Simulation summary

Within PET-OMat-S (machine-learned potential), ZnSe is found to have a volume of 24 Å³/atom. In the lab, it shows a volume of 22.55 Å³/atom (diffraction).
Within DFT (PBEsol), hexagonal LiO [P63/mmc] (at 6 GPa) is found to have a volume of 7 Å³/atom. In the lab, LiO (P63/mmc) at ambient pressure shows a volume of 8.47 Å³/atom (diffraction).
Al3PAs2 [No. 119] was studied in PBEsol+D3, where its volume equals 22 Å³/atom.
Y2C [No. 166] (uniaxially strained by -3% along [0001]) was studied in DFT (PBE), where its volume equals 22 Å³/atom. Experiment gives unstrained Y2C (R-3m) a volume of 22.71 Å³/atom (diffraction).
Mo was studied in r2SCAN meta-GGA, where its volume equals 16 Å³/atom. Experimentally, Mo (Im-3m) has a volume of 15.57 Å³/atom (diffraction).
Within DFT (PBEsol), BN [No. 216] (uniaxially strained by +3% along [110]) is found to have a volume of 6 Å³/atom. Measurements on unstrained BN (F-43m) find a volume of 5.91 Å³/atom (diffraction).
wurtzite CdSe [No. 186] (P = 0.5 GPa) was studied in DFT (PBEsol), where its volume equals 28 Å³/atom. Measurements on CdSe (P63mc) at ambient pressure find a volume of 28.05 Å³/atom (diffraction).
B2 RuAl [No. 221] was studied in r2SCAN meta-GGA, where its volume equals 13 Å³/atom. As measured, it has a volume of 13.39 Å³/atom (diffraction).
YScNi2Bi2 [P-4m2] was studied in DFT (PBEsol), where its volume equals 21 Å³/atom.
Within DFT (PBEsol), ordered Sc0.5In0.5N [No. 123] (P = 12 GPa) is found to have a volume of 11 Å³/atom.
T2-MgAl2C2 (-0.8% biaxial strain parallel to (11-20)) was studied in PBE+D3(BJ), where its volume equals 11 Å³/atom. In the lab, unstrained MgAl2C2 (P-3m1) shows a volume of 11.49 Å³/atom (298 K, diffraction).
Within PET-OMAD-S (machine-learned potential), RuCoNiAl3 [No. 99] is found to have a volume of 12 Å³/atom.
CsCl-type CoAl (uniaxially strained by -2% along [001]) was studied in optB86b-vdW, where its volume equals 11 Å³/atom.
RuAgRh2 [No. 156] was studied in DFT (PBEsol), where its volume equals 14 Å³/atom.
SrPd2P2 [No. 139] was studied in PET-OMAD-S (machine-learned potential), where its volume equals 17 Å³/atom. Experimentally, it has a volume of 17.48 Å³/atom (diffraction).
Within PET-OMAD-S (machine-learned potential), chalcopyrite ZnGeAs2 is found to have a volume of 22 Å³/atom. Experiment gives it a volume of 22.40 Å³/atom (diffraction).
Within rSCAN, zinc-blende CdS [No. 216] (P = 1 GPa) is found to have a volume of 25 Å³/atom. As measured, CdS (F-43m) at ambient pressure has a volume of 24.81 Å³/atom (diffraction).
Within revTPSS, Sr2Bi [No. 139] is found to have a volume of 39 Å³/atom. Experimentally, it has a volume of 36.98 Å³/atom (diffraction).
Within DFT (PBE), CdMgSe2 [P3m1] is found to have a volume of 28 Å³/atom.
ordered HgSe0.5Te0.5 [No. 115] was studied in PBEsol+D3(BJ), where its volume equals 30 Å³/atom.
Within MACE-MPA-0 (machine-learned potential), D03 Cu3Al is found to have a volume of 12 Å³/atom.
NaPCO [No. 160] was studied in DFT-LDA, where its volume equals 18 Å³/atom.
Within r2SCAN meta-GGA, CaBe2P2 [No. 164] is found to have a volume of 16 Å³/atom.
Within DFT (PBEsol), Lu [P63/mmc] (at 0.5 GPa) is found to have a volume of 27 Å³/atom. In experiments on Lu (P63/mmc) at ambient pressure, the volume is 29.69 Å³/atom (diffraction).
fluorite-type PtAl2 [No. 225] (+2.4% biaxial strain parallel to (110)) was studied in DFT (PBE), where its volume equals 18 Å³/atom. In the lab, unstrained PtAl2 (Fm-3m) shows a volume of 17.20 Å³/atom (diffraction).
Within r2SCAN meta-GGA, WTiC2 [No. 25] is found to have a volume of 11 Å³/atom.
Ti [Fm-3m] was studied in PET-OMat-S (machine-learned potential), where its volume equals 17 Å³/atom. As measured, Ti (P63/mmc) has a volume of 17.64 Å³/atom (diffraction).
ReAl2 [No. 194] was studied in DFT (PBEsol), where its volume equals 16 Å³/atom.
Within PET-OMAD-S (machine-learned potential), CaCd2As2 [P-3m1] is found to have a volume of 23 Å³/atom. In the lab, CaCd2As2 (P-3m1) shows a volume of 23.99 Å³/atom (diffraction).
SiC [No. 187] was studied in DFT (PBE), where its volume equals 9 Å³/atom. Experiment gives SiC (R3m) a volume of 10.33 Å³/atom (diffraction).
BaMg2Bi2 [No. 164] was studied in AM05, where its volume equals 34 Å³/atom. Experiment gives BaMg2Bi2 (P-3m1) a volume of 33.63 Å³/atom (diffraction).
Within PBE+rVV10L, AgAl [No. 59] is found to have a volume of 17 Å³/atom. In the lab, AgAl (R-3m) shows a volume of 17.18 Å³/atom (diffraction).